Computed values

[TPSS] RuSnAs2 (R3m, rhombohedral), at 0.5 GPa: density of states within about 0.2 eV of the Fermi level = 0.614 states/eV per atom, mean Fermi velocity = 4.670 10⁵ m/s
[revPBE] α-VSr2O4 (I4/mmm, tetragonal): density of states within about 0.2 eV of the Fermi level = 0.332 states/eV per atom, spin polarisation near the Fermi level = 84.00 %, largest spin moment on one atom = 0.798 μB
[GGA-PBE] ordered NbW0.75Mo0.25 (Pm, monoclinic), -4.5% biaxial strain in the (001) plane, other dimensions held: density of states within about 0.2 eV of the Fermi level = 0.535 states/eV per atom, energy relative to the unstrained cell = 124.7 meV/atom, mean in-plane stress, positive in tension = -29.12 GPa
[r2SCAN meta-GGA] AlMn2As3 (P-6m2, hexagonal), at 9 GPa: density of states within about 0.2 eV of the Fermi level = 0.522 states/eV per atom
[GGA-PBEsol] ordered Hf1.5Zr1.5N2 (Cm, monoclinic), +2% uniaxial strain along [001]: density of states within about 0.2 eV of the Fermi level = 0.445 states/eV per atom, energy relative to the unstrained cell = 5.026 meV/atom, uniaxial stress, positive in tension = 6.239 GPa
[r2SCAN meta-GGA] Li4Au2GePb (R3m, rhombohedral): density of states within about 0.2 eV of the Fermi level = 0.249 states/eV per atom
[GGA-PBEsol] Y2PCl3 (P4/mmm, tetragonal), +3% uniaxial strain along [110]: density of states within about 0.2 eV of the Fermi level = 0.268 states/eV per atom, energy relative to the unstrained cell = 6.271 meV/atom, uniaxial stress, positive in tension = 2.590 GPa
[PBE+rVV10L] Ag (Fm-3m): density of states within about 0.2 eV of the Fermi level = 0.270 states/eV per atom, mean Fermi velocity = 14.04 10⁵ m/s, shear modulus (Hill average) = 30.91 GPa, Young's modulus (Hill average) = 84.19 GPa, elastic constant C11 = 123.3 GPa, elastic constant C12 = 90.59 GPa [measured: shear modulus 30.3 GPa (293 K, isotropic aggregate), Young's modulus 75.8 GPa (fcc, average), C11 124 GPa (single crystal, 300 K), C12 93.4 GPa (fcc, 298 K)]
[GFN1-xTB (tight binding)] rock-salt GeC (Fm-3m), -3% biaxial strain in the (001) plane: density of states within about 0.2 eV of the Fermi level = 0.455 states/eV per atom, mean Fermi velocity = 5.203 10⁵ m/s, energy relative to the unstrained cell = 20.91 meV/atom, mean in-plane stress, positive in tension = -11.44 GPa
[GGA-PBEsol] VTaO4 (Cmmm, orthorhombic): density of states within about 0.2 eV of the Fermi level = 0.551 states/eV per atom, spin polarisation near the Fermi level = 88.32 %, largest spin moment on one atom = 1.672 μB
[GGA-PBEsol] In (C2/m): density of states within about 0.2 eV of the Fermi level = 0.511 states/eV per atom, mean Fermi velocity = 11.36 10⁵ m/s
[revPBE] Ni2LaCaS6 (Fm-3m, cubic): density of states within about 0.2 eV of the Fermi level = 0.624 states/eV per atom
[GGA-PBEsol] B27 titanium monosilicide, +1% biaxial strain in the (001) plane: density of states within about 0.2 eV of the Fermi level = 0.298 states/eV per atom, energy relative to the unstrained cell = 2.948 meV/atom, mean in-plane stress, positive in tension = 3.230 GPa
[r2SCAN+rVV10] CoSbO4 (I-4m2, tetragonal): density of states within about 0.2 eV of the Fermi level = 0.203 states/eV per atom, spin polarisation near the Fermi level = 15.23 %
[GGA-PBE] Zn3Ni (Pm-3m, cubic): density of states within about 0.2 eV of the Fermi level = 0.352 states/eV per atom, mean Fermi velocity = 9.234 10⁵ m/s
[LDA (VWN)] Cu2TlSe2 (I4/mmm), +1.2% biaxial strain in the (100) plane: density of states within about 0.2 eV of the Fermi level = 0.443 states/eV per atom
[GGA-PBEsol] AlNiPt (P3m1, trigonal): density of states within about 0.2 eV of the Fermi level = 0.660 states/eV per atom, mean Fermi velocity = 4.476 10⁵ m/s
[GGA-PBEsol] PbCdAu3 (P3m1, trigonal): density of states within about 0.2 eV of the Fermi level = 0.292 states/eV per atom, elastic constant C11 = 112.8 GPa, elastic constant C12 = 99.26 GPa, elastic constant C13 = 68.18 GPa, elastic constant C33 = 119.9 GPa, elastic constant C44 = 20.19 GPa
[GGA-PBE] S (sulphur) (Pm-3m, cubic), +1.5% uniaxial strain along [111]: density of states within about 0.2 eV of the Fermi level = 0.474 states/eV per atom, mean Fermi velocity = 14.67 10⁵ m/s
[r2SCAN meta-GGA] GaCu2Ag (F-43m, cubic): density of states within about 0.2 eV of the Fermi level = 0.255 states/eV per atom, mean Fermi velocity = 12.73 10⁵ m/s
[GGA-PBEsol] In2BAl2As5 (R3m, rhombohedral) (remark: doubtful): density of states within about 0.2 eV of the Fermi level = 0.035 states/eV per atom
[GGA-PBEsol] Fe3PdB2 (Fmm2): density of states within about 0.2 eV of the Fermi level = 0.603 states/eV per atom, spin polarisation near the Fermi level = -19.06 %, largest spin moment on one atom = 2.179 μB
[GGA-PBEsol] IrAgCd4Ga2 (R3m): density of states within about 0.2 eV of the Fermi level = 0.400 states/eV per atom
[GGA-PBE] ordered Zr0.25Ti0.75N (R-3m, rhombohedral), +3% biaxial strain in the (0001) plane, other dimensions held: density of states within about 0.2 eV of the Fermi level = 0.449 states/eV per atom, energy relative to the unstrained cell = 32.60 meV/atom, mean in-plane stress, positive in tension = 16.08 GPa
[GGA-PBE] In2Ni3Pd (P-6m2, hexagonal), -1% biaxial strain in the (0001) plane: density of states within about 0.2 eV of the Fermi level = 0.827 states/eV per atom
[r2SCAN meta-GGA] MoZrS4 (P2/m, monoclinic): density of states within about 0.2 eV of the Fermi level = 0.612 states/eV per atom
[GGA-PBEsol] AlCo2Ti (P4/mmm, tetragonal), -2.4% uniaxial strain along [001], other dimensions held: density of states within about 0.2 eV of the Fermi level = 0.622 states/eV per atom, mean Fermi velocity = 3.142 10⁵ m/s, energy relative to the unstrained cell = 8.346 meV/atom, uniaxial stress, positive in tension = -8.920 GPa
[r2SCAN meta-GGA] siderite (ferrous carbonate) (R-3c, rhombohedral), +2% biaxial strain in the (11-20) plane: density of states within about 0.2 eV of the Fermi level = 0.839 states/eV per atom, spin polarisation near the Fermi level = -100 %, largest spin moment on one atom = 3.675 μB [measured: unstrained FeCO3 (calcite type, R-3c): ordered moment 5 μB (for Fe, neutron diffraction)]
[PW91] NiPd (R-3m, rhombohedral): density of states within about 0.2 eV of the Fermi level = 1.554 states/eV per atom, mean Fermi velocity = 2.917 10⁵ m/s, spin polarisation near the Fermi level = -78.88 %, largest spin moment on one atom = 0.805 μB
[LAK] simple cubic elemental antimony, at 0.5 GPa: density of states within about 0.2 eV of the Fermi level = 0.475 states/eV per atom, mean Fermi velocity = 15.92 10⁵ m/s
[DFT-LDA] CuS (cupric sulfide) (Pmmn, orthorhombic): density of states within about 0.2 eV of the Fermi level = 0.496 states/eV per atom, mean Fermi velocity = 4.670 10⁵ m/s
[PBE+rVV10L] CsCl-type ZrCu, -0.5% uniaxial strain along [110]: density of states within about 0.2 eV of the Fermi level = 1.357 states/eV per atom, mean Fermi velocity = 2.982 10⁵ m/s